First-principles data

Y2RhCuGa4 (#38)
functional: DFT (r2SCAN)
volume-normalised absorption cross-section of a small spherical particle in water over 400–700 nm: 15 μm²/μm³
volume-normalised absorption cross-section of a small spherical particle in water over 700–1350 nm: 5.3 μm²/μm³

Rb2NaGaI4 (#10)
functional: hybrid DFT (HSE06)
calculated bandgap energy: 3.76 eV

stibiocolumbite (NbSbO4)
functional: DFT (r2SCAN)
m*_h,∥c: 1.7 mₑ
m_h* along a: 3.2 mₑ
hole effective mass along the b axis: 6.4 mₑ

Rb2CaSi4O10 (#2)
functional: DFT (r2SCAN)
energy above hull (E_hull): 0.0 meV/atom
energy of cohesion: 5.94 eV per atom
mass per unit volume: 2.95 g/cm³

Li4TeO5 (#2)
functional: DFT (r2SCAN)
Pugh's ductility index (B/G): 1.40
v_l: 6.16 km s⁻¹
S-wave velocity V_S: 3.72 km s⁻¹
average sound velocity: 4.12 km s⁻¹
Debye temperature θ_D: 587 K
κ_L,min: 1.7 W/(m·K)

Hf4NbRu5 (#123)
functional: DFT (r2SCAN)
reflectance trough wavelength: 400 nm
reflectance at the dip: 50 %

Pt7InSb2 (#139)
functional: DFT (r2SCAN)
volume-normalised absorption cross-section of a small spherical particle in water over 400–700 nm: 16 μm²/μm³
volume-normalised absorption cross-section of a small spherical particle in water over 700–1350 nm: 3.8 μm²/μm³

Sr2LaWO6 (C2/m)
functional: r2SCAN+U
absolute value of the spin moment μ_S at the W site (SOC included): 0.42 μB

Sc2Ir (Pnma)
functional: DFT (r2SCAN)
Im ε_inter at ħω = 0.5 eV: 51
Im ε_inter at ħω = 0.75 eV: 35
Im ε_inter at ħω = 1 eV: 27
Im ε_inter at ħω = 1.25 eV: 21
Im ε_inter at ħω = 1.5 eV: 24
Im ε_inter at ħω = 2 eV: 17

Ca4PtN (#15)
functional: DFT (r2SCAN)
bulk modulus K: 49 GPa

YbHgF4 (P4/mmm)
functional: DFT (r2SCAN)
atomic volume: 14.6 Å^3/atom

MgAuGa5 (P4/mmm)
functional: DFT (r2SCAN)
unscreened Drude ħω_p: 7.87 eV
minimum unscreened plasma energy over polarizations: 7.75 eV
energy of the lowest plasmon mode: 13.81 eV
plasmonic FOM (−Re ε/Im ε) at 633 nm: 0.77
solar-weighted absorptance of an optically thick sample: 18 %
luminous transmittance of a 10 nm thick film: 12 %

LiBa2GaSe4 (#11)
functional: r2SCAN+rVV10
size of the Ga NMR quadrupolar coupling C_Q: 5.22 MHz
highest NQR transition frequency for Ga: 2.76 MHz

C14H13NO6 (#2)
functional: r2SCAN+rVV10
hole effective mass at 17° from the c axis: 29 mₑ
effective mass of holes at an angle of 31° to [111]: 37 mₑ

Mg2Ir2In (#71)
functional: DFT (r2SCAN)
shear modulus G: 44.5 GPa
E-modulus: 118 GPa
Poisson ratio: 0.33
mass per unit volume: 10.1 g/cm³
modulus of hydrostatic compression: 105 GPa
universal elastic anisotropy index: 1.2

Sr2NiPdO5 (Cmc21)
functional: r2SCAN+U
bulk modulus K: 85 GPa

Y6Ge2AsS3 (#12)
functional: DFT (r2SCAN)
heat of formation: -1.84 eV per atom

MgZrCo2 (#123)
functional: DFT (r2SCAN)
Im ε_inter at ħω = 0.5 eV: 12
Im ε_inter at ħω = 0.75 eV: 13
Im ε_inter at ħω = 1 eV: 14
Im ε_inter at ħω = 1.25 eV: 20
Im ε_inter at ħω = 1.5 eV: 25
Im ε_inter at ħω = 2 eV: 27

ZrAgAl (Imma)
functional: DFT (r2SCAN)
local magnetic moment on Zr: 0.68 μB
local magnetic moment on Ag: 0.04 μB

Ti4VSi3 (#140)
functional: DFT (r2SCAN)
plasma frequency: 2.53 eV
Fermi-surface rms average of v_F: 2.33 ×10⁵ m/s
ρλ: 19.2 ×10⁻¹⁶ Ω m²
smallest principal plasma frequency: 1.96 eV
largest principal plasma frequency: 3.39 eV
ρ × λ (best axis): 11.5 ×10⁻¹⁶ Ω m²

Sc2Co (#12)
functional: DFT (r2SCAN)
atomic volume: 19.2 Å^3/atom
lab value: Sc2Co (I4/mcm): volume = 19.04 Å³/atom (diffraction)

CeB2C2 (P4/mbm)
functional: DFT (r2SCAN)
EFG tensor eigenvalue V_zz for B: 1.42 ×10²¹ V/m²
B quadrupolar asymmetry parameter η_Q: 0.21
size of the B NMR quadrupolar coupling C_Q: 1.39 MHz
highest NQR transition frequency for B: 0.700 MHz
EFG tensor eigenvalue V_zz for C: 1.89 ×10²¹ V/m²
C quadrupolar asymmetry parameter η_Q: 0.09

diantimony pentoxide (#55)
functional: DFT (r2SCAN)
EFG tensor eigenvalue V_zz for Sb: -12.6 ×10²¹ V/m²
Sb quadrupolar asymmetry parameter η_Q: 0.58
size of the Sb NMR quadrupolar coupling C_Q: 166 MHz
highest NQR transition frequency for Sb: 47.0 MHz

FeTa2Se5 (#63)
functional: r2SCAN+rVV10
elastic stiffness C11: 94.0 GPa
elastic stiffness C12: 13.7 GPa
elastic stiffness C13: 19.0 GPa
elastic stiffness C22: 39.7 GPa
elastic stiffness C23: 15.6 GPa
elastic stiffness C33: 142 GPa

Mg2VPt3Sb3 (#9)
functional: DFT (r2SCAN)
NN V–Pt separation: 2.53 Å
NN Pt–Sb separation: 2.66 Å
NN Mg–Pt separation: 2.73 Å

FeSbO2Br (P21)
functional: r2SCAN+U+rVV10
O 2p electron count per atom (filled states): 5.1
centroid of the occupied O 2p PDOS (E_VBM = 0): -4.40 eV
Br 4p electron count per atom (filled states): 5.6
centroid of the occupied Br 4p PDOS (E_VBM = 0): -2.83 eV

Sc3In3HfSe8 (#166)
functional: r2SCAN+rVV10
bulk modulus K: 41 GPa

Sr5Au6 (#65)
functional: DFT (r2SCAN)
atomic volume: 28.6 Å^3/atom

SrLaNi2As2 (P-3m1)
functional: DFT (r2SCAN)
unscreened Drude ħω_p: 3.21 eV
minimum unscreened plasma energy over polarizations: 0.47 eV
energy of the lowest plasmon mode: 13.71 eV
solar-weighted absorptance of an optically thick sample: 54 %
luminous transmittance of a 10 nm thick film: 46 %
energy width ΔE of the hyperbolic window: 0.12 eV

Na2NdPmTe4 (P2/m)
functional: r2SCAN+rVV10
remark: 4f levels left out
energy above hull (E_hull): 0.0 meV/atom
mass per unit volume: 5.38 g/cm³
formation energy per atom including spin-orbit coupling: -1.566 eV per atom

La2Pt4ZnAs3 (#115)
functional: DFT (r2SCAN)
La 5d electron count per atom (filled states): 2.2
occupied La 5d band centre relative to E_F: -2.92 eV
La 4f electron count per atom (filled states): 0.2
occupied La 4f band centre relative to E_F: -2.10 eV
Pt 5d electron count per atom (filled states): 8.9
occupied Pt 5d band centre relative to E_F: -3.70 eV

Sc6Ru5Al (Immm)
functional: DFT (r2SCAN)
Im ε_inter at ħω = 3 eV: 14
Im ε_inter at ħω = 5 eV: 11